At the PBE+D3(BJ) level, AgGaSSe in #156 shows a heat of formation of -0.10 eV/atom.

At the PBEsol level, Co3Fe intermetallic in #123 (remark: not the ground state; doubtful: it includes the strain energy of another functional's geometry) shows a heat of formation of 0.11 eV/atom.

According to PBEsol, ordered Cd0.2Mg0.8S in #160 has a heat of formation of -1.26 eV/atom.

At the PET-MAD-S 1.6 (machine-learned potential) level, Al3As2In3Sb4 in #156 shows a heat of formation of -0.30 eV/atom.

According to PBE, ordered InSb0.5As0.5 in #121 has a heat of formation of -0.17 eV/atom.

According to MACE-MPA-0 (machine-learned potential), half-Heusler NiSbSc in #216 has a heat of formation of -0.91 eV/atom.

At the PBE level, LiPt intermetallic in #221 shows a heat of formation of -0.49 eV/atom.

At the PBE level, NaY2CuS4 (sodium yttrium copper sulfide) in #63 (remark: doubtful: it includes the strain energy of another functional's geometry) shows a heat of formation of -1.64 eV/atom.

According to rev-vdW-DF2, Sn2W2Se5Te3 in P3m1 has a heat of formation of -0.12 eV/atom.

At the LDA level, HfZr5N6 in P-6m2 (remark: doubtful: it includes the strain energy of another functional's geometry) shows a heat of formation of -2.13 eV/atom.

At the PBE level, Cu3Au-type Pt3V shows a heat of formation of -0.43 eV/atom. Experiment gives Pt3V (I4/mmm) a formation enthalpy of -110 kJ/mol (direct synthesis calorimetry at 1473 K).

According to r²SCAN, ordered Ta5Ge1.5Si1.5 in #42 has a heat of formation of -0.51 eV/atom.

According to SCAN, Br6Cs2Se in #225 (remark: doubtful: it includes the strain energy of another functional's geometry) has a heat of formation of -1.23 eV/atom.

According to PBE, LaAlO3 (lanthanum aluminum oxide) in #148 has a heat of formation of -2.98 eV/atom. Experimentally, La2Al2O6 (R-3c) has a formation enthalpy of -3588 kJ/mol (298 K).

At the r²SCAN level, ordered Sb0.5As1.5Ga in #156 shows a heat of formation of -0.12 eV/atom.

According to PBE, Mg2CdZnO4 (magnesium cadmium zinc oxide) in #8 has a heat of formation of -1.89 eV/atom.